Calculated properties

Within r2SCAN+D4, trigonal Al2SiS2 (#164) is found to have a bulk modulus of 37 GPa.
monoclinic RbSc3Ta2Te2O16 (#13) was studied in DFT-r2SCAN, where its bulk modulus equals 121 GPa.
Within r2SCAN+rVV10, tetragonal AgHg2InS4 (#121) is found to have a shear modulus of 13 GPa and a Young's modulus of 36 GPa.
Within DFT-HSE06, Rh2O3(II)-type In2O3 is found to have a theoretical least direct gap of 2.48 eV. In the lab, In2O3 (cubic, Ia-3) shows a band gap of 2.8 eV (direct).
Within PBEsol+U+V, Ta2MoO8 (Cmcm) (element: Mo) is found to have a mean U by linear response of 5.51 eV, a mean V to the ligands by linear response of 1.65 eV and a d share of the valence-band top by PBEsol+U+V of 1 %.
Within r2SCAN+rVV10, the (001) face of triclinic KBaRh3PtBi4 (#2) is found to have a surface energy of 0.83 J/m².
monoclinic NaNi2Al2Ge2SbO12 (#5) was studied in r2SCAN+U, where its flatness of the equilibrium shape equals 5.07, its share of the equilibrium shape on its main form of face equals 74 % and its mean surface energy of the equilibrium shape equals 0.59 J/m².
rhombohedral HfP2S6 (#146) was studied in HSE06+D3, where its energy of formation equals -0.76 eV per atom.
Within DFT-HSE06, orthorhombic HfSn3O8 (#51) is found to have a theoretical band gap of 2.99 eV.
Within DFT-r2SCAN, rhombohedral Cu5As2 (#166) is found to have a net moment of 0.00 μB per atom.
triclinic MgNb7V7AsO32 (#1) was studied in r2SCAN+U, where its bulk modulus equals 219 GPa.
Within G₀W₀@HSE06, tetragonal In2SbAs (#122) (start: HSE06) is found to have a least direct gap by G0W0 from HSE06 of 0.33 eV and an excess of the least direct gap over the band gap by G0W0 from HSE06 of 0.00 eV. In the lab, InAs0.50Sb0.50 (alloy, zinc blende, F-43m) shows a band gap of 0.11 eV (film, 5 K, magneto-infrared transmission).
Within DFT-r2SCAN, trigonal Pd5Pb (#164) is found to have a net moment of 0.00 μB per atom.
KNaTiGeO5 (P1) was studied in derived from HSE06, and from the study of self-trapping (r2SCAN, with the carrier's self-interaction removed), with any spin-orbit correction, where its theoretical band gap, with any spin-orbit shift, less the depth of the self-trapped electron's level equals 3.00 eV.
Within DFT-r2SCAN, orthorhombic Co4AlB4 (#71) (remark: the magnetic order is undecided) is found to have a net moment of 0.00 μB per atom.
hexagonal Ba3Ti3O6(BO3)2 (#189) was studied in r2SCANh, where its volume equals 12.7 Å³ per atom. As measured, it has a volume of 13.03 Å³/atom (diffraction).
monoclinic Ag4Bi7As8 (#11) was studied in r2SCAN+rVV10, where its net moment equals 0.00 μB per atom.
Within DFT-r2SCAN, the (001) face of tetragonal NaAgBeSiS4 (#82) is found to have a surface energy of 0.53 J/m².
Within r2SCANh, triclinic Ag15Ge2P15N32 (#1) is found to have a volume of 11.1 Å³ per atom.
The (100) face of monoclinic (SF6)(F2) (#12) was studied in r2SCAN+rVV10, where its surface energy equals 0.09 J/m².
Within the study of doping limits (r2SCAN, against HSE06's band edges), triclinic Hf3ZrO8 (#1) is found to have a n-type doping limit below the conduction-band bottom of 0.26 eV and a p-type doping limit above the valence-band top of 0.97 eV.
orthorhombic NaMg4Ti (#51) was studied in r2SCAN+rVV10, where its volume equals 22.4 Å³ per atom.
Within DFT-r2SCAN, the (105) surface of SrCu2Al2 (I4/mmm) is found to have a work function of 3.26 eV.
Within DFT-r2SCAN, rhombohedral UZnAsN (#166) is found to have a volume of 17.6 Å³ per atom.
The (311) face of cubic Y2RuCu (#225) was studied in DFT-r2SCAN, where its surface energy equals 1.44 J/m².
Within revTPSS, tetragonal Ni2Ge (#129) is found to have an energy of formation of -0.32 eV per atom. In experiments on Ni2Ge (Pnma), the formation enthalpy is -110.1 kJ/mol.
The (01-12) surface of delafossite CuGaO2 (R-3m) was studied in r2SCAN+U+rVV10, where its surface energy equals 1.07 J/m².
orthorhombic Cr3Au2Si6 (#71) was studied in DFT-r2SCAN, where its volume equals 13.3 Å³ per atom.
corundum-type Co2O3 was studied in r2SCAN+U, where its theoretical gap's slope with the logarithm of the volume equals -1.93 eV, its gap's slope with pressure equals 7.0 meV per GPa and its theoretical least direct gap's slope with the logarithm of the volume equals -1.78 eV.
Within DFT-r2SCAN, hexagonal CaO (#194) is found to have a hole self-trapping energy of 0.39 eV and a depth of the self-trapped hole's level of 1.53 eV.
Within DFT-r2SCAN, monoclinic CaSn4Te5 (#12) is found to have a density of 5.87 g/cm³, an energy above competing phases of 21 meV/atom and a cohesive energy of 3.21 eV/atom.
triclinic SrCu16In8B7HSe31 (#1) was studied in r2SCANh, where its theoretical band gap equals 1.02 eV.